Computed values

## thortveitite-type V₂Cd₂O₇, (001) plane strained biaxially by -2.4%
PBEsol results
atomic volume: 14 Å^3/atom
experimental value: unstrained V2Cd2O7 (P-1): volume = 12.79 Å³/atom (296 K, diffraction)